Calculated properties

HfAuGa in P-62m, hexagonal by GGA-PBEsol → lowest optical phonon frequency at Γ (imaginary shown as negative) 38.71 cm⁻¹
MgZn5Se2Te4 in P3m1, trigonal, +2.25% uniaxial strain along [1-100], other dimensions held by HSE06 → calculated band-gap energy 1.59 eV
WAlO4 in P-421m, tetragonal by PET-MAD-S 1.6 (machine-learned potential) → energy relative to the Cmmm ordering 97.96 meV/atom
ZnMn2TiO6 in R3, rhombohedral, -1.5% biaxial strain in the (0001) plane by HSE06 → net magnetic moment μ 0.20 μB per atom
Ba3In2Se6 in I4/mmm, tetragonal by MACE-MPA-0 (machine-learned potential) → ΔHf -1.31 eV per atom
Pt4Ni in I4/mmm, tetragonal by r²SCAN (remark: doubtful) → spin polarisation of the electronic states near the Fermi level -26.12 %
WRu3 in Imm2, orthorhombic by r²SCAN → mean atomic volume 14.1 A^3/atom
Ca2VO4 in I4/mmm, tetragonal by TASK → net magnetic moment μ 0.14 μB per atom
LaFe2Ga in P63/mmc, spins alternating (11-20) planes by GGA-PBEsol → mass density 7.278 g/cm3, average nearest-neighbor distance 2.443 Å
BaYSe2Cl in P4/mmm, tetragonal by HSE06 → ΔHf -2.21 eV per atom
BaYCu2Pb2 in P-3m1, trigonal by r²SCAN → D(E) averaged from about 0.2 eV below to about 0.2 eV above EF 0.433 states/eV per atom
ZrPdAg in I4mm, tetragonal by rSCAN → D(E) averaged from about 0.2 eV below to about 0.2 eV above EF 0.427 states/eV per atom, average Fermi velocity 4.925 10⁵ m/s
NiIr7 in I4/mmm, tetragonal by MACE-MPA-0 (machine-learned potential) → lowest optical phonon frequency at Γ (imaginary shown as negative) 100.5 cm⁻¹
ThPb in P4/mmm, tetragonal by PBEsol+SOC → D(E) averaged from about 0.2 eV below to about 0.2 eV above EF 0.612 states/eV per atom, average Fermi velocity 3.647 10⁵ m/s
Nd2AlNO3 in I4mm, tetragonal by PBEsol+U+SOC → net magnetic moment μ 0.84 μB per atom
Mg4La2AuAg in Amm2, orthorhombic, Amm2 order with 44% unlike pairs by HSE06 (remark: doubtful: it includes the strain energy of another functional's geometry) → ΔHf -0.41 eV per atom
HfAgSi2 in P4/nmm, tetragonal by OFR2 → D(E) averaged from about 0.2 eV below to about 0.2 eV above EF 0.399 states/eV per atom
Zr6RuGa2 in P-62m, hexagonal by HSE06 (remark: without LO-TO splitting) → highest optical phonon frequency at Γ 215 cm⁻¹
Ca3Co2O6 in R-3c, rhombohedral by v2-sregTM → D(E) averaged from about 0.4 eV below to about 0.4 eV above EF 0.518 states/eV per atom, spin polarisation of the electronic states near the Fermi level -32.05 %, largest local magnetic moment (spin contribution) 2.769 μ_B; vs experiment: ordered moment 5.25 μB (trigonal, single crystal, for Co, magnetometry)
Nb5Cu2 in I4/mmm, tetragonal by HSEsol → calculated band-gap energy 0.00 eV
Hf2ZrTiN4 in Pmmm, orthorhombic by MS1 → D(E) averaged from about 0.2 eV below to about 0.2 eV above EF 0.352 states/eV per atom
AlGa3Sn4Te4 in Pm, monoclinic by r²SCAN+rVV10+SOC → D(E) averaged from about 0.4 eV below to about 0.4 eV above EF 0.096 states/eV per atom
V6MnCo in Pm-3, cubic by SevenNet-l3i5 (machine-learned potential) → lowest optical phonon frequency at Γ (imaginary shown as negative) 153.2 cm⁻¹
PtTi in C2/m, monoclinic by HSE06 (remark: doubtful: it includes the strain energy of another functional's geometry) → ΔE (vs. P213 phase) -42.43 meV/atom